Calculated properties

Within rev-vdW-DF2, AgBiNCl (space group R3m) is found to have a unit-cell parameter a of 3.633 angstrom, a lattice constant c of 20.51 angstrom, a D<sub>calc</sub> of 7.785 g/cm3, an avg. NN distance r<sub>NN</sub> of 2.517 angstrom, a d<sub>min</sub>(Cl–first shell) of 2.708 angstrom and a largest Cl–ligand distance in the first coordination shell of 2.708 angstrom. Co<sub>3</sub>La<sub>2</sub>Ge<sub>3</sub>Si<sub>2</sub> (space group No. 72) was studied in DFT-PBE, where its unit-cell parameter a equals 9.775 angstrom, its b-axis lattice constant equals 11.88 angstrom and its lattice constant c equals 5.870 angstrom. Within DFT-r2SCAN, glaserite-type NaK<sub>3</sub>Se<sub>2</sub>O<sub>8</sub> is found to have a unit-cell parameter a of 5.840 angstrom, a lattice constant c of 7.478 angstrom, a D<sub>calc</sub> of 3.204 g/cm3, an avg. NN distance r<sub>NN</sub> of 1.914 angstrom, a d<sub>min</sub>(Na–first shell) of 2.354 angstrom and a largest Na–ligand distance in the first coordination shell of 2.354 angstrom. Measurements on NaK3Se2O8 (P-3m1) find a = 5.906, c = 7.552 Å (diffraction). Within DFT-PBE, InCo<sub>22</sub>B<sub>6</sub> (space group No. 225) is found to have a unit-cell parameter a of 10.50 angstrom. TiHf<sub>2</sub>Se<sub>6</sub> (space group No. 164) was studied in rev-vdW-DF2, where its unit-cell parameter a equals 3.671 angstrom, its lattice constant c equals 18.29 angstrom, its D<sub>calc</sub> equals 6.837 g/cm3 and its avg. NN distance r<sub>NN</sub> equals 2.637 angstrom. Zr<sub>2</sub>NbAlH<sub>6</sub> (space group No. 38) (at 1.5 gigapascals) was studied in rVV10, where its unit-cell parameter a equals 5.940 angstrom, its b-axis lattice constant equals 3.070 angstrom, its lattice constant c equals 11.16 angstrom, its D<sub>calc</sub> equals 5.030 g/cm3 and its avg. NN distance r<sub>NN</sub> equals 1.978 angstrom. Within DFT-PBEsol, NiPdGe<sub>2</sub> (space group No. 31) (+0.75% (001) biaxial strain) is found to have a unit-cell parameter a of 3.536 angstrom, a b-axis lattice constant of 5.582 angstrom, a lattice constant c of 5.938 angstrom, a D<sub>calc</sub> of 8.795 g/cm3, an avg. NN distance r<sub>NN</sub> of 2.410 angstrom and a d<sub>min</sub>(Ni–first shell) of 2.416 angstrom. Mn3Pd2BiSb (space group Fd-3m) was studied in DFT-PBE, where its unit-cell parameter a equals 12.76 angstrom.